tetragonal iron cobalt nickel silicide Fe2Co6NiSi3 in #139, uniaxial strain ∥ [100]: -2% by vdW-DF-cx → density of states within about 0.4 eV of the Fermi level 0.924 states/eV per atom, spin polarisation near the Fermi level -46.15 %, largest spin moment on one atom 2.742 μB
perovskite BaO3Sn by PBEsol → volume 14.0 Å³/atom [measured: volume 13.87 Å³/atom (diffraction)]
hexagonal CN4TaW4 in #187, biaxially strained by +3% in the (0001) plane by PBE → volume 11.0 Å³/atom
wurtzite AlAs in #186 by PET-MAD-S 1.6 (machine-learned potential) → shear modulus (Hill average) 39.74 GPa, Young's modulus (Hill average) 100.0 GPa, elastic constant C11 128.8 GPa, elastic constant C12 46.63 GPa, elastic constant C13 31.10 GPa, elastic constant C33 147.6 GPa [measured: AlAs (F-43m): shear modulus 42.4 GPa, Young's modulus 116 GPa]
orthorhombic magnesium scandium yttrium oxide MgScYO4 in #39, at a pressure of 3 GPa by PBE → volume 11.9 Å³/atom
CrCoF2Cl2 in Cmmm by LDA → density of states within about 0.2 eV of the Fermi level 0.748 states/eV per atom, spin polarisation near the Fermi level 79.22 %, largest spin moment on one atom 2.941 μB
monoclinic AgCuAl3 intermetallic in #8, uniaxial strain ∥ [100]: +1.6% by PBEsol → volume 15.1 Å³/atom
tetragonal HfO2PbS in #123, at a pressure of 9 GPa by PBE → calculated band gap 1.40 eV
ordered In0.5Ga0.5S, 2D sheet by PBEsol → electron effective mass 0.26 m_e
InS, sheet, +1.6% uniaxial strain in its plane, at right angles to a shortest lattice vector by HSE06 → calculated smallest direct gap 2.552 eV
tetragonal Re2Zn intermetallic in #139 by PBE (remark: doubtful: it includes the strain energy of another functional's geometry) → formation energy 0.15 eV/atom
rhombohedral rubidium bismuth oxide RbBiO2 in #166 by MACE-MPA-0 (machine-learned potential) (remark: without LO-TO splitting) → highest zone-center phonon 358 cm-1
monoclinic GeN8Si2Sn3 in #6, biaxially strained by -1.2% in the (001) plane by PBEsol → electron effective mass 0.24 m_e
tetragonal calcium titanium tin oxide Ca2TiSnO6 in #87, at a pressure of 8 GPa by PBEsol → volume 11.3 Å³/atom
orthorhombic tantalum tungsten selenide Ta3WSe8 in #65 by PET-OMAD-S (machine-learned potential) (remark: without LO-TO splitting) → highest zone-center phonon 293 cm-1
orthorhombic tantalum oxide Ta2O5 in #55 by SevenNet-0 (machine-learned potential) → energy relative to the I4/mmm structure -37.93 meV/atom
Ba2ZrTiSe6 in Pmm2, at 3 GPa by PBE (remark: doubtful: the k-mesh, or the interpolation on it, may be too coarse) → density of states within about 0.2 eV of the Fermi level 0.120 states/eV per atom
SSeSn, 2D sheet, +0.75% in-plane uniaxial strain perpendicular to the shortest lattice vector by rev-vdW-DF2 → electron effective mass 0.35 m_e
rhombohedral ordered Cd0.4Zn0.6S in #160 by PBE → volume 22.6 Å³/atom
tetragonal lanthanum titanium scandium oxide La2TiScO6 in #123 by LDA → lattice constant a 3.938 Å, lattice constant c 7.867 Å, density 6.350 g/cm³, mean distance to the nearest neighbour 2.114 Å
CuPt-type GaAs0.5Sb0.5 by PBE → volume 26.9 Å³/atom
TaWMo2N2 in P21/m, +3% uniaxial strain along [100], other dimensions held by rev-vdW-DF2 → calculated band gap 0.00 eV
trigonal Co5Cu intermetallic in #164, biaxially strained by +0.8% in the (0001) plane by MACE-MPA-0 (machine-learned potential) → volume 11.2 Å³/atom
tetragonal barium strontium zirconium oxide BaSrZr2O6 in #123 by r2SCAN → electron effective mass 0.51 m_e